First-principles data

Within r2SCAN, Sr3Pd2 (R-3) is found to have a magnetic moment of 0.00 μB per atom.
The (011) surface of ErUTe4 (Imm2) was studied in r2SCAN, where its adsorption energy of whole H2O in r2SCAN equals -0.80 eV.
β-CaAlF5 was studied in r2SCAN, where its density equals 2.99 g/cm³, its energy above competing phases equals 7 meV/atom and its cohesive energy equals 5.45 eV/atom.
Within r2SCAN+rVV10, CuIn5S8 thiospinel is found to have a formation energy of -0.75 eV per atom.
La7Ge3 (P6_3mc) was studied in r2SCAN, where its magnetic moment equals 0.00 μB per atom.
Within r2SCAN, TaN (Fm-3m) (spin polarisation off) is found to have a volume of 10.7 Å³ per atom. Experiment gives TaN (P6/mmm) a volume of 11.31 Å³/atom (diffraction).
Cr2VO6 (P42/mnm) was studied in r2SCAN, where its density equals 4.84 g/cm³, its energy above competing phases equals 34 meV/atom, its cohesive energy equals 5.55 eV/atom and its states at Fermi level equals 0.16 per eV per atom.
The (11-20) surface of BaCO3 (R3m) was studied in r2SCAN, where its ionization energy equals 5.42 eV.
Within r2SCAN+rVV10, SrInBi2 (P4/mmm) is found to have a bulk modulus of 42 GPa.
Within the study of adsorption in HSE06 (starting from r2SCAN's structures), the (100) surface of Li5GeAs3 (C2/c) (remark: at this coverage) is found to have an adsorption energy of H by HSE06 of 0.06 eV and an adsorption energy of H less that of S by HSE06 of 0.40 eV.
Bi2FeGaO6 (P1) was studied in r2SCAN+U, where its theoretical least direct gap equals 2.55 eV and its theoretical band gap with spin-orbit coupling equals 2.30 eV.
Within r2SCAN+rVV10, LiHg2AlTe4 (Pmn2_1) is found to have a magnetic moment of 0.00 μB per atom.
Within r2SCAN, NaCl-type InAs is found to have an energy of the cheapest swap of two unlike atoms of 0.74 eV.
The (201) surface of TaSn (P2_13) was studied in r2SCAN, where its surface energy equals 1.45 J/m².
SrO2 (I4/mmm) was studied in HSE06, where its volume equals 14.0 Å³ per atom. As measured, SrO2 (I4/mmm) has a volume of 13.76 Å³/atom (diffraction).
KUBr6 (R-3) was studied in HSE06, where its theoretical band gap equals 2.85 eV.
Ag7Cd16Ga9S32 (Cm) (spin polarisation off) was studied in r2SCANh, where its density equals 4.64 g/cm³.
Within r2SCAN, Ba4As3 (I-43d) is found to have a volume of 35.6 Å³ per atom.
Within r2SCAN, KZn4SbO7 (P6_3mc) is found to have a shear modulus of 52 GPa and a Young's modulus of 139 GPa.
Within r2SCAN+rVV10, Ca8Zn4Ge5Si3O28 (P1) is found to have a formation energy of -2.66 eV per atom.
Within r2SCAN, the (103) surface of CeCo2Ge2 (I4/mmm) is found to have a work function of 4.11 eV.
Within r2SCAN, the (111) surface of Ag26ZnF27 (Fm-3m) (remark: perhaps lowered by a distortion) is found to have a surface energy of 0.53 J/m².
Within r2SCAN+rVV10, Dy6IrO12 (R-3) is found to have a formation energy of -3.34 eV per atom.
Y2Au2Sn (P4_2/mnm) was studied in r2SCAN+rVV10, where its bulk modulus equals 90 GPa.